First-principles data

crystal	symmetry	case	theory	result	experiment
MgTe	P42/mnm	-	optB88-vdW	mean atomic volume 36.5 Å³ per atom	MgTe (P63mc): volume = 32.42 Å³/atom (diffraction)
tetragonal strontium plumbate	I4/mcm, tetragonal	-	MACE-MPA-0 (machine-learned potential)	mean atomic volume 15.3 Å³ per atom	SrPbO3 (Pnma): volume = 14.54 Å³/atom (diffraction)
trigonal Ga3Al3P2Sb4	P3m1, trigonal	fixed Ga3Al3As2Sb4 cell	hybrid DFT (HSE06)	calculated energy gap 0.00 eV	-
CsCl-type ruthenium aluminide	-	-0.75% equibiaxial strain in (110)	DFT (r2SCAN)	volumetric mass density 8.099 g/cm^3; nearest-neighbor distance averaged over all atoms 2.563 Å; shortest Ru–neighbor distance in the first coordination shell 2.563 Å; longest Ru–X distance (X = first-shell neighbor) 2.585 Å; out-of-plane strain ε⊥ for the (110) orientation 0.536 %	unstrained RuAl (B2, Pm-3m): density = 7.95 g/cm³
Y2Mn3FeAl4C2	Fmmm	-	AM05	calculated energy gap 0.00 eV	-
tetragonal LaTiAu2Ga	I-4m2, tetragonal	-	DFT (PBEsol)	density of states N(E) averaged over approximately EF ± 0.2 eV 0.786 states/eV per atom; shear modulus (VRH average) 25.16 GPa; E_VRH 70.04 GPa; elastic stiffness constant C11 122.3 GPa; elastic stiffness constant C12 95.47 GPa; elastic stiffness constant C13 101.1 GPa	-
orthorhombic Ca2MgBiAs	Cmc21, orthorhombic	-	DFT (r2SCAN)	formation enthalpy -1.06 eV/atom	-
monoclinic Sr5MgS6	C2/m, monoclinic	+2.4% strain applied along the [010] axis	hybrid DFT (HSE06)	longest Mg–X distance (X = first-shell neighbor) 2.851 Å; strain averaged over the two transverse directions -0.591 %	-